{"compound": "hexagonal Al5Nb", "space_group": "P6_322, #182", "system": "uniaxially strained by +0.8% along [0001]", "method": "AM05", "remark": "doubtful: the average over energy may be far from the value at the Fermi level itself, and can even change the other way", "electronic density of states near the Fermi level (within about 0.4 eV) [states/eV per atom]": 0.502}
{"compound": "Os", "space_group": "P63/mmc", "system": "+2% uniaxial strain along [11-20], other dimensions held", "method": "PET-OMat-S (machine-learned potential)", "strain energy [meV per atom]": 11.20, "σ_uniaxial (tensile > 0) [GPa]": 12.10}
{"compound": "GeSi3", "space_group": "Cm", "system": "-2% biaxial strain in the (001) plane", "method": "HSE06@PBE", "calculated band gap [eV]": 0.89}
{"compound": "Co3PtNiSi5", "space_group": "P4mm", "method": "GGA-PBEsol", "magnetization M [μB/atom]": 0.15}
{"compound": "rhombohedral MgY2P2Br2", "space_group": "R3m, #160", "method": "r²SCAN", "formation energy from the elements [eV atom⁻¹]": -1.53}
{"compound": "fluorite CaF2", "method": "DFT-LDA", "static relative permittivity": 7.1, "expt.": "static permittivity 6.81 (fluorite)"}
{"compound": "CoAgAl2", "space_group": "P4/mmm", "system": "no spin", "method": "GGA-PBEsol", "atomic volume [Å^3/atom]": 13.6}
{"compound": "orthorhombic SnTiSe4", "space_group": "Imma, #74", "system": "under biaxial strain of -0.75% in the (001) plane", "method": "GGA-PBEsol", "atomic volume [Å^3/atom]": 23.9}
{"compound": "zinc-blende HgSe", "system": "under biaxial strain of +1.5% in the (001) plane", "method": "r2SCAN+SOC", "strain energy [meV per atom]": 1.418, "⟨σ_∥⟩ (tension positive) [GPa]": 0.527}
{"compound": "tetragonal TiZrHf2O8", "space_group": "P-42m, #111", "system": "under biaxial strain of +2.4% in the (001) plane", "method": "GGA-PBEsol", "remark": "doubtful", "average electron effective mass [mₑ]": 2.55}
{"compound": "orthorhombic TiZrBa2O6", "space_group": "Amm2, #38", "system": "under biaxial strain of -3% in the (001) plane", "method": "PET-OMat-S (machine-learned potential)", "atomic volume [Å^3/atom]": 13.9}
{"compound": "rhombohedral NbZr3C4", "space_group": "R-3m, #166", "system": "under biaxial strain of +2% in the (0001) plane", "method": "r²SCAN", "out-of-plane strain normal to (0001) [%]": -1.073}
{"compound": "cubic AlCoNi", "space_group": "F-43m, #216", "method": "GGA-PBE", "electronic density of states near the Fermi level (within about 0.2 eV) [states/eV per atom]": 1.547, "mean Fermi speed [10⁵ m/s]": 1.784, "spin polarisation in the vicinity of the Fermi level [%]": -67.07, "max. atomic spin moment m_s [μB]": 0.892}
{"compound": "trigonal Cd2Mg2Se3Te", "space_group": "P3m1, #156", "method": "SevenNet-0+D3(BJ) (machine-learned potential)", "Hill-averaged shear modulus G_H [GPa]": 12.29, "isotropic Young's modulus in the Voigt–Reuss–Hill (VRH) scheme [GPa]": 33.89, "elastic constant C11 [GPa]": 64.04, "elastic constant C12 [GPa]": 40.25, "elastic constant C13 [GPa]": 34.15, "elastic constant C33 [GPa]": 74.72}
{"compound": "trigonal CuGeAl2S5", "space_group": "P3m1, #156", "method": "SCAN", "remark": "doubtful", "electronic density of states near the Fermi level (within about 0.2 eV) [states/eV per atom]": 0.343}
{"compound": "monoclinic NbZr2HfO8", "space_group": "Cm, #8", "method": "SCAN", "remark": "doubtful", "electronic density of states near the Fermi level (within about 0.4 eV) [states/eV per atom]": 0.252}
{"compound": "h-BN", "space_group": "P63/mmc", "system": "+0.75% shear strain between [11-20] and [1-100]", "method": "GGA-PBE", "calculated E_g^dir [eV]": 3.529, "expt.": "BN (hexagonal (layered), P63/mmc): smallest direct gap 6.42 eV (film, 300 K, photocurrent excitation spectroscopy)"}
{"compound": "trigonal ordered Cd0.5Hg0.5S", "space_group": "P3m1, #156", "system": "uniaxially strained by +1% along [0001]", "method": "PET-MAD-S 1.6 (machine-learned potential)", "remark": "without LO-TO splitting", "highest optical phonon frequency at Γ [cm-1]": 288}
{"compound": "monoclinic Au8HfBaSb4", "space_group": "C2/m, #12", "method": "PET-OMAD-S (machine-learned potential)", "atomic volume [Å^3/atom]": 21.6}
{"compound": "orthorhombic ordered InTe0.5S0.5", "space_group": "Ima2, #46", "method": "PET-MAD-S 1.6 (machine-learned potential)", "remark": "without LO-TO splitting", "highest optical phonon frequency at Γ [cm-1]": 297}
{"compound": "ilmenite-type ZnSnO3", "space_group": "R-3", "method": "MACE-MPA-0 (machine-learned potential)", "formation energy from the elements [eV atom⁻¹]": -1.67}
{"compound": "orthorhombic Sb2Se3", "space_group": "Pnma, #62", "system": "under biaxial strain of +1% in the (100) plane", "method": "HSE06@PBE", "calculated band gap [eV]": 1.42, "expt.": "unstrained Sb2Se3 (Pnma): band gap 1.2 eV (300 K)"}
{"compound": "trigonal CaPb2I6", "space_group": "P3m1, #156", "method": "PBE+D3(BJ)", "atomic volume [Å^3/atom]": 41.0}
{"compound": "tetragonal ordered Hf0.5Zr0.5S2", "space_group": "P-4m2, #115", "method": "GGA-PBE", "remark": "doubtful: it includes the strain energy of another functional's geometry", "formation energy from the elements [eV atom⁻¹]": -1.33}